Calculated properties

PBE gives Tl6VNbO8 (Amm2) (+0.8% biaxial strain in the (001) plane) a strain-induced change in total energy of 0.184 meV per atom and a mean in-plane stress σ_∥ (positive = tensile) of 0.252 GPa.

r²SCAN+rVV10 gives h-BN (P63/mmc) (at 1.5 GPa) a volume of 8.6 Å^3/atom. In experiments on BN (P63/mmc) at ambient pressure, the volume is 9.04 Å³/atom (diffraction).

PBE predicts that Ba2Si (Fm-3m) (-1.5% biaxial strain in the (001) plane) has a volume of 41.7 Å^3/atom.

PBE predicts that Ru3Pt2CoFe2 (Pmm2) (remark: doubtful: it includes the strain energy of another functional's geometry) has a formation enthalpy of 0.07 eV/atom.

MACE-MPA-0+D3(BJ) (machine-learned potential) predicts that LiH (Fm-3m) (-3% equibiaxial strain in (111), other strain components zero) has a strain-induced change in total energy of 7.424 meV per atom and a mean in-plane stress σ_∥ (positive = tensile) of -5.607 GPa.

LDA predicts that Ni2CoSi6 (P-3m1) (biaxially strained by -1.5% in the (0001) plane) has an electronic density of states near the Fermi level (within about 0.2 eV) of 0.191 states/eV per atom.

r2SCAN predicts that Ba2Lu2Mn4O11 (Cmmm) has a largest atomic spin magnetic moment of 3.720 Bohr magnetons.

PBEsol gives ordered Ti0.5Hf0.5O2 (Cmmm) (biaxially strained by +1.6% in the (001) plane) an a of 6.728 Å, a length of lattice vector b of 6.783 Å, a c-axis lattice parameter of 3.062 Å, a mass per unit volume of 6.901 g/cm³, an average nearest-neighbor distance of 1.999 Å and a shortest center-to-vertex distance in the O coordination polyhedron of 1.986 Å. Measurements on unstrained Ti0.5Hf0.5O2 (Pbcn) find a density of 7.21 g/cm³.